{"compound": "cubic Laves phase LuAl₂", "method": "r²SCAN", "remark": "metallic, and in good metals electrons carry most of the heat", "Wiedemann–Franz electronic thermal conductivity at room temperature [W m⁻¹ K⁻¹]": 35, "bulk-to-shear modulus ratio": 1.26, "longitudinal wave velocity [km s⁻¹]": 5.32, "shear sound velocity [km s⁻¹]": 3.30, "average speed of sound [km s⁻¹]": 3.64, "Debye temperature θD [K]": 406, "minimum lattice thermal conductivity [W m⁻¹ K⁻¹]": 0.93, "measured": "Debye temperature 384 K (calorimetric, low-temperature heat capacity)"}
{"compound": "ScWMn4", "space_group": "F-43m", "method": "r²SCAN", "reflectivity at 450 nm [%]": 53, "reflectivity at 550 nm [%]": 55, "reflectivity at 633 nm [%]": 56, "reflectivity at 650 nm [%]": 55}
{"compound": "C1 Li1 Na1 O3", "space_group": "P1", "method": "r²SCAN + SOC", "hole-band spin splitting [meV]": 0.00, "CB spin splitting [meV]": 0.00}
{"compound": "Fr2SiB4O9", "space_group": "C2", "method": "r²SCAN shifted to the HSE06 gap", "real part of the refractive index at 589 nm with the electric field 55° off the a axis": 1.61, "refractive index nb at 589 nm": 1.61, "refractive index at 12° from [001] at a wavelength of 589 nm": 1.63}
{"compound": "cubic GdCu₅", "method": "r²SCAN", "logarithmic volume derivative of the magnetic moment": 0.05, "K [GPa]": 119}
{"compound": "O3 Sc2", "space_group": "R3̄c", "method": "HSE06", "calculated minimum direct band gap [eV]": 6.18, "calculated Eg^SOC [eV]": 6.03, "measured": "O3 Sc2 (Ia-3): band gap 5.7 eV, band gap 6.3 eV"}
{"compound": "Nb1 Ni2 Ta1 V2", "space_group": "Amm2", "method": "r²SCAN", "interband part of Im ε(ω) at a photon energy of 3 eV": 20, "interband part of Im ε(ω) at a photon energy of 5 eV": 12}
{"compound": "C₁₀H₁₀Cl₂N₂", "space_group": "P1̄", "method": "r²SCAN+rVV10 shifted to the HSE06 gap", "refractive index at 35° from [001] at a wavelength of 589 nm": 1.54, "real part of the refractive index at 589 nm with the electric field 27° off the a axis": 1.85, "refractive index nb at 589 nm": 2.02}
{"compound": "Li4 Pt3 Si1", "space_group": "R32", "method": "r²SCAN", "free-carrier plasma frequency [eV]": 3.07, "Fermi-surface rms average of vF [×10⁵ m/s]": 4.26, "resistivity–mean free path product (ρλ) [×10⁻¹⁶ Ω m²]": 25.7, "lowest free-carrier plasma energy [eV]": 3.06, "ħω_p (max) [eV]": 3.09, "ρλ product along the best axis [×10⁻¹⁶ Ω m²]": 23.8}
{"compound": "Ag6 Ge1 O8 S1", "space_group": "I4₁/amd", "method": "r²SCAN", "compression modulus [GPa]": 80}
{"compound": "Cu1 La2 O6 Rh1", "space_group": "P2₁/m", "method": "r²SCAN", "net spin moment [Bohr magnetons per atom]": 0.00}
{"compound": "Hf1 Pt4 Sc3", "space_group": "Pmmm", "method": "r²SCAN", "reflectivity at 450 nm [%]": 13, "reflectivity at 550 nm [%]": 52, "reflectivity at 633 nm [%]": 62, "reflectivity at 650 nm [%]": 63}
{"compound": "Br6 Co1 Fe1", "space_group": "C2/m", "method": "r²SCAN+U+rVV10 shifted to the HSE06 gap", "calculated absorption onset relative to the band gap [eV]": 0.41, "direct-transition absorption onset at α = 10 × 10⁴ cm⁻¹ [eV]": 0.83, "absorption coefficient at 589 nm from direct transitions [per μm]": 16, "ideal PCE at 0.5 μm absorber thickness (direct transitions only) [%]": 0.2}
{"compound": "SrLaMnFeO6", "space_group": "Pmma", "method": "r²SCAN+U", "formation energy from the elements [eV/atom]": -2.70}
{"compound": "Al1 C2 Si1 Ta4", "space_group": "P6̄m2", "method": "r²SCAN", "formation energy from the elements [eV/atom]": -0.57}
{"compound": "B1 Co1 H1 O9 P2 Pb1", "space_group": "P1̄", "method": "r²SCAN+U shifted to the HSE06 gap", "long-wavelength index of refraction": 1.75, "high-frequency dielectric constant": 3.08, "RI at 589 nm": 1.78, "Δn (long-wavelength limit)": 0.023, "birefringence at 589 nm": 0.024, "Abbe number": 51}